DFT results

With r²SCAN, we obtain for Na4UO5 [I4/m] an electron DOS mass mde of 45 m0, a conduction band effective density of states Nc at 300 K of 7.7e+21 cm⁻³, a spacing of the two lowest CBs of 0.52 eV, a hole effective mass mh* of 3.7 m0, a DOS effective mass m*_DOS (holes) of 5.7 m0 and a VB effective density of states at 300 K of 3.4e+20 cm⁻³. Calculations on trigonal SrCaMnF6 [No. 149] with r²SCAN+U yield an average Bader charge of Sr of 1.71 e, an average Bader charge of Ca of 1.70 e, an average Bader charge of Mn of 1.64 e and an average Bader charge of F of -0.84 e. With r²SCAN, we obtain for tetragonal ScMg5Pd4 [No. 123] a volume of 17.2 Å^3/atom. With r²SCAN, we obtain for tetragonal ordered Y3In0.5Al0.5 [No. 123] a L* of 79, a CIE a* of 3, a b* coordinate in CIELAB colour space of 12 and a C*ab of 13. Calculations on monoclinic Ba3Ga2Sn7 [No. 10] with r²SCAN yield a L* of 81, a CIE a* of 0.00, a b* coordinate in CIELAB colour space of 3 and a C*ab of 3. Calculations on trigonal Ba4Ta2O9 [No. 165] with r²SCAN yield a Ba 5p orbital occupancy per atom of 5.9, a normalized first moment of the occupied Ba 5p projected density of states about the VBM of -10.89 eV, a Ta 5d orbital occupancy per atom of 2.4, a normalized first moment of the occupied Ta 5d projected density of states about the VBM of -3.19 eV, an O 2p orbital occupancy per atom of 5.1 and a normalized first moment of the occupied O 2p projected density of states about the VBM of -1.91 eV. With r²SCAN+rVV10, we obtain for orthorhombic ordered FeTe0.75Se0.25 [No. 35] a closest Fe–Se contact distance of 2.43 Å and a closest Fe–Te contact distance of 2.61 Å. Calculations on La4ZnAl [C2/m] with r²SCAN yield a magnitude of CQ(Al) of 2.60 MHz and a highest ν_NQR(Al) of 0.778 MHz. With r²SCAN, we obtain for tetragonal Sr2Pt4InAs3 [No. 115] a DOS at the Fermi level (SOC included) of 0.52 per eV per atom. With r²SCAN, we obtain for monoclinic Rb8ThMo6O24 [No. 15] a calculated Eg (direct) of 4.47 eV and a calculated Eg^SOC of 4.47 eV. With r²SCAN, we obtain for hexagonal ZrV2B6 [No. 191] a ρλ figure of merit along the worst transport axis of 15.7 ×10⁻¹⁶ Ω m². Calculations on monoclinic NaSeO2Cl [No. 11] with r²SCAN yield a volume of 17.0 Å^3/atom. Calculations on YNiGa2 [Cmmm] with r²SCAN yield a plasma frequency of 4.95 eV, an rms band velocity at the Fermi level of 6.06 ×10⁵ m/s, a bulk resistivity × electron mean free path of 12.5 ×10⁻¹⁶ Ω m², a minimum plasma frequency of 2.36 eV, a maximum plasma energy ħω_p of 5.99 eV and a resistivity–mean free path product along the best axis of 8.42 ×10⁻¹⁶ Ω m². With r²SCAN shifted to the HSE06 gap, we obtain for tetragonal NaCuAl2Se4 [No. 121] a long-wavelength refractive index of 2.29, an ion-clamped dielectric constant of 5.27, a real refractive index (589 nm) of 2.45, a long-wavelength Δn of 0.062, an optical birefringence at 589 nm of 0.058 and a direct absorption edge (α = 1 μm⁻¹) of 2.31 eV. When Sr3ZnIrO6 (rhombohedral A3BB'O6 chain structure, R-3c) is measured, the ordered moment is 0.87 μB (for Ir, 1.5 K, neutron powder diffraction refinement). With r²SCAN, we obtain for monoclinic Sr3ZnIrO6 [No. 15] a site-resolved magnetic moment (Ir) of 0.46 μB. Calculations on BaRh2Sn [P63/mmc] with r²SCAN yield an electric field gradient (EFG) Vzz at tin nuclei of 19.6 ×10²¹ V/m² and a Sn-site field-gradient asymmetry parameter of 0.00.